Calculated properties

- CuAu-type InGaAs2: MACE-MPA-0 (machine-learned potential) average volume per atom 26.8 Å³/atom
- Ag2Cu4SnAu (space group #156), SL with (m, n) = (1, 1): PET-OMAD-S (machine-learned potential) elastic stiffness constant C44 38.15 GPa
- BiSbS3, sheet, two layers, turned 180°, S over Bi: PBE+D3(BJ) computed electronic band gap 0.67 eV
- InGaS2, 2D sheet, bilayer, 180° twist, S on top of S: HSE06 computed E_g (direct) 2.634 eV
- HfTiC2 (space group #12): PET-OMat-S (machine-learned potential) VRH shear modulus G 157.4 GPa, VRH Young's modulus 385.7 GPa, Γ-point frequency of the computational cell's topmost phonon branch 710.1 cm^-1, VRH Poisson's ratio 0.225, polycrystalline longitudinal sound velocity 6.984 km s⁻¹, speed of sound (shear waves, polycrystal) 4.160 km s⁻¹
- PbSnTeSe (space group #123): PBEsol average volume per atom 29.9 Å³/atom
- hcp Ir: MS2 DOS near E_F (about ±0.4 eV) 1.223 states/eV per atom
- BiSbSe3 (space group #9): PBE average nearest-neighbor distance around Bi (CN = 3) 2.792 Å
- Ag2AlInTe4 (space group #17), SL with (m, n) = (2, 2): r2SCAN average volume per atom 32.4 Å³/atom
- Na2BiSbS3Te (space group #8), SL with (m, n) = (3, 3): PBE formation enthalpy -0.63 eV per atom
- ScGaAl2O6 (space group Cm), 1 + 1 superlattice: PBEsol m_e* 0.43 m₀
- CaBrCl (space group #18), SL with (m, n) = (2, 2): r2SCAN average nearest-neighbor distance around Br (CN = 3) 2.880 Å
- GeSb2Se4, 2D sheet: rev-vdW-DF2 unit cell dimension a 3.988 Å, avg. NN distance r_NN 2.785 Å, thickness excluding van der Waals radii 10.53 Å
- WSeTe, 2D sheet, double layer, interlayer rotation 180°, Te at the W top site: PBE+D3(BJ) (remark: doubtful) ionization energy 5.27 eV
- PdAuCu2Sn4 (space group #10), SL with (m, n) = (1, 1): PBEsol formation enthalpy -0.22 eV per atom
- TaNbCS (space group #44): AM05 formation enthalpy -0.75 eV per atom
- Hf2N (space group #136): PBEsol DOS near E_F (about ±0.4 eV) 0.427 states/eV per atom
- Ge2NbSiC2Sn2 (space group #156), SL with (m, n) = (1, 1): PET-MAD-S 1.6 (machine-learned potential) compression modulus 92 GPa
- Ga4P3As (space group #38): HSE06@PBE computed electronic band gap 1.91 eV [measured: GaP0.75As0.25 (alloy, F-43m): band gap 2.12 eV (300 K, indirect, single-crystal epitaxial film, optical measurement)]
- HfZrNb2N4 (space group #26), SL with (m, n) = (2, 2): r2SCAN DOS near E_F (about ±0.4 eV) 0.370 states/eV per atom
- W2Ta2S3Te3Se2 (space group #156): rVV10 unit cell dimension a 3.454 Å, c 26.55 Å, density ρ 8.272 g cm⁻³, avg. NN distance r_NN 2.602 Å, average nearest-neighbor distance around W (CN = 6) 2.586 Å
- PbCl2 (space group #225): SevenNet-l3i5 (machine-learned potential) average volume per atom 29.6 Å³/atom [measured: PbCl2 (Pnma): volume 25.91 Å³/atom (diffraction)]
- Al6SnAu (space group #123), SL with (m, n) = (1, 1): PBE (remark: doubtful: the k-mesh, or the interpolation on it, may be too coarse) DOS near E_F (about ±0.4 eV) 0.434 states/eV per atom
- NbCr2RuC2 (space group #99): PBE DOS near E_F (about ±0.4 eV) 0.720 states/eV per atom, spin polarization around the Fermi energy -12.78 %, largest local spin magnetic moment μ_spin 0.419 μ_B